Computed values

CsYSiS4 (No. 19) by HSE06 -> theoretical minimum direct band gap 3.98 eV
Ti3W3Re3Pd(001) slab (No. 123) by r2SCAN -> γ_surf 3.05 J/m2
Mg3ZnO4 (No. 123) by r2SCAN -> modulus of elasticity in shear 118 GPa, Young's modulus of elasticity 288 GPa
Mg4Zn4P12ON24 (No. 8) by HSE06 -> theoretical minimum direct band gap 3.83 eV
GeSbO3(AsO4) (No. 4) by r2SCAN+rVV10, averaged at 300 K -> ⟨m_h*⟩ 5.72 m₀
CaHo2MgSe4 (No. 139), face: (0 0 1) by r2SCAN (remark: 90% if the elements aren't told apart) -> percentage of total facet area from the dominant form in the equilibrium morphology 59 %
Co4PtB3(101) slab (No. 140) by r2SCAN (remark: perhaps lowered by a distortion) -> γ_surf 1.84 J/m2
FeNi2Zn (No. 225) by r2SCAN -> largest local moment 3.16 μB, μ_0M 1.08 T, Fermi-level spin polarization magnitude 68 %, energy change from FM to the most stable non-FM ordering 13 meV per magnetic atom
CdZn(NH2)F3 (No. 4) by HSE06 -> theoretical minimum direct band gap 4.47 eV, theoretical band gap in the presence of spin-orbit coupling 4.42 eV, crystal density 3.95 g/cc, energy above the convex hull of competing phases 28 meV/atom
Na4RuH6 (No. 128) by HSE06 -> theoretical minimum direct band gap 3.43 eV
Ge2Si(111) slab (No. 51) by r2SCAN -> γ_surf 1.28 J/m2
LiCl·H2O (Cmcm), (100) surface by r2SCAN+rVV10 -> γ_surf 0.19 J/m2
clinoenstatite-type magnesium metagermanate by HSE06 -> theoretical minimum direct band gap 4.78 eV, crystal density 4.40 g/cc, energy above the convex hull of competing phases -15 meV/atom [measured: MgGeO3 (Pbca): optical gap 5.68 eV (polycrystal, 295 K, diffuse reflectance); MgGeO3 (ilmenite, R-3): density 4.97 g/cm³]
Hf14Ru20Ga11 (No. 87) by r2SCAN -> bulk modulus B_0 205 GPa
KNb12C8Se8 (No. 156) by r2SCAN -> modulus of elasticity in shear 31 GPa, Young's modulus of elasticity 78 GPa
Cs2Sc6Se6S3 (No. 162) by r2SCAN+rVV10 -> crystal density 4.23 g/cc, cohesion energy 5.07 eV per atom, DOS at E_F 0.284 per eV per atom
LaGeO2N (C2/c) by r2SCAN+rVV10 -> modulus of elasticity in shear 54 GPa, Young's modulus of elasticity 139 GPa
Zr4V4Ge3Si (No. 63) by r2SCAN -> atomic volume 17.0 Å^3/atom
silver selenide (No. 63) by r2SCAN -> formation energy from the elements -0.08 eV per atom [measured: Ag2Se (P212121): formation enthalpy -37.67 kJ/mol, or -0.1301 eV/atom]
Ba4Sb2Te(301) slab (No. 122) by r2SCAN -> γ_surf 0.55 J/m2
Ni2MoO6 (No. 60) by r2SCAN+U -> crystal density 5.66 g/cc, energy above the convex hull of competing phases 174 meV/atom
(C16H17ONSe)(C16H17O2N) (P1) by r2SCAN+D4 -> formation energy from the elements -0.09 eV per atom
ZrTiRh6 (P63/mmc) by r2SCAN -> atomic volume 14.6 Å^3/atom
Bi(OH)2F (No. 59), scheme: MBD-FI, parts: layers by HSE06+TS (on r2SCAN+D4's structures) -> HSE06 exfoliation energy E_exf with TS dispersion correction 37.9 meV Å⁻²
Be5Sb2Te4 (C2221), (111) surface by r2SCAN+rVV10 -> γ_surf 0.59 J/m2
Y3Ga3Ir2O12 (No. 230) by HSE06 -> theoretical minimum direct band gap 3.16 eV, theoretical band gap in the presence of spin-orbit coupling 2.92 eV
SnTaO3 (No. 227) by r2SCAN -> modulus of elasticity in shear 73 GPa, Young's modulus of elasticity 188 GPa
BaSr3HfTiO8(120) slab (No. 38) by r2SCAN -> γ_surf 1.05 J/m2
Co2Pt9 (No. 12) by r2SCAN -> largest local moment 2.31 μB, μ_0M 0.53 T, Fermi-level spin polarization magnitude 18 %, energy change from FM to the most stable non-FM ordering 29 meV per magnetic atom
BaCdO2 (P3121) by r2SCAN+U -> atomic volume 19.6 Å^3/atom [measured: BaCdO2 (Pnma): volume 16.86 Å³/atom (diffraction)]
LaYCoAlO6(112) slab (No. 4), no spin by r2SCAN -> γ_surf 1.60 J/m2
Ba3PdO4 (No. 47) by the study of doping limits (r2SCAN, against HSE06's band edges) -> p-type dopability limit above the valence band edge -0.12 eV, E_CBM − E_pin for n-type doping -0.18 eV